## Mg2WH8 (I-42m, tetragonal)
r2SCANh results
atomic volume: 8.6 A^3/atom

## ZrVGe2 (Cmcm, orthorhombic)
r2SCAN meta-GGA results
atomic volume: 16.9 A^3/atom

## AgBi2SbO6 (P21/c, monoclinic)
r2SCAN+rVV10 results
atomic volume: 15.1 A^3/atom

## CaZn3Fe8O16 (I-42d, tetragonal)
r2SCAN+U results
atomic volume: 11.1 A^3/atom

## Mn3FeGe3 (Pmma, orthorhombic)
r2SCAN meta-GGA results
atomic volume: 14.7 A^3/atom

## Y4GaN5 (P21/c)
r2SCAN meta-GGA results
atomic volume: 14.3 A^3/atom

## monoclinic AgO
HSE06 hybrid DFT results
atomic volume: 14.0 A^3/atom
measured: volume 13.33 Å³/atom (diffraction)

## Ag2InAs (Amm2)
r2SCAN+rVV10 results
atomic volume: 21.8 A^3/atom

## CaZr5C3 (P3m1, trigonal)
r2SCAN meta-GGA results
atomic volume: 18.3 A^3/atom

## K3Sr7V3O12(SO4)3F2 (P3)
HSE06 hybrid DFT results
atomic volume: 15.5 A^3/atom

## MgPd5P4 (P2/c, monoclinic)
r2SCAN+rVV10 results
atomic volume: 16.2 A^3/atom

## CoFeSc2GaO7 (Pmma, orthorhombic)
r2SCAN+U results
atomic volume: 11.3 A^3/atom

## CaTiVCoCu (Cmcm)
r2SCAN meta-GGA results
atomic volume: 18.4 A^3/atom

## Co5Rh6Al5 (Pmma)
GGA-PBEsol results
atomic volume: 12.4 A^3/atom

## HfNbMn2 (I4/mmm, tetragonal)
r2SCAN meta-GGA results
atomic volume: 17.0 A^3/atom

## Al2N (Pmn21, orthorhombic)
r2SCAN meta-GGA results
atomic volume: 12.5 A^3/atom